crystal, symmetry, method, remark, enthalpy of formation [eV/atom], expt.
Gd4GaSbS9, Aea2, BLYP, -, -1.6, -
ThBa3Se7, Imm2, DFT (PBEsol), -, -1.7, -
AsSeI, P21/c, DFT (LDA), -, -0.2, -
HgGdCsSe3, Cmcm, rev-vdW-DF2, -, -1.3, -
AlB2-type VB2, P6/mmm, "BEEF-vdW, with its ensemble's spread", -, -0.7, "formation enthalpy -48.7 kcal/mol, or -0.704 eV/atom (298 K)"
InCsTe2, C2/c, optB88-vdW, -, -0.8, -
Cu2PbO2, C2/c, DFT (r2SCAN), -, -0.8, -
VCo3, P63/mmc, r2SCAN+D4, -, 0.0, -
BiTl2P2S7, C2/c, OFR2, -, -0.4, -
carlinite (Tl2S), -, "HSE06, corrected for spin-orbit coupling", -, -0.3, Tl2S (R-3): formation enthalpy -22.7 kcal/mol (298 K)
L12-ordered PtFe3, -, rev-vdW-DF2, -, -0.1, -
Al2Yb, Fd-3m, DFT (r2SCAN), -, -0.5, -
pyrochlore Zr2Nd2O7, -, SCAN, -, -3.8, "formation enthalpy -967.24 kcal/mol, or -3.8131 eV/atom (298 K)"
tetragonal BiOI, P4/nmm, optB88-vdW, -, -1.1, -
WTe2, Pmn2_1, BLYP, it relaxed far from the starting structure, -0.1, "formation enthalpy -38 kJ/mol (single crystal, 298.15 K, fluorine combustion calorimetry)"
CoSb3, Im-3, "HSE06, corrected for spin-orbit coupling", -, -0.1, "formation enthalpy -16 kcal/mol, or -0.173 eV/atom (single crystal, 298 K)"
PdAg2O2, Immm, HSEsol, -, -0.2, -
Cu2Mg, Fd-3m, r2SCAN+rVV10, -, -0.1, formation enthalpy -35 kJ/mol (by solution calorimetry in liquid aluminium)
Ti3SiC2, P63/mmc, BLYP, -, -0.8, -
Be4B, P4/nmm, DFT (PBE), -, 0.0, formation enthalpy -18.8 kcal/mol (298 K)
V3LiO8, P2_1/m, r2SCAN+D3, -, -2.5, -
pyrite-type CoSe2, -, B3LYP, -, -0.3, "formation enthalpy -105.5 kJ/mol (298.15 K, selected mean of calorimetric and electrochemical cell values)"
olivine FeLiPO4, -, DFT (PBEsol), -, -2.0, "formation enthalpy -1616 kJ/mol (triphylite, 298 K)"
jeppeite (K2Ti6O13), C2/m, hybrid DFT (HSE06), -, -3.1, -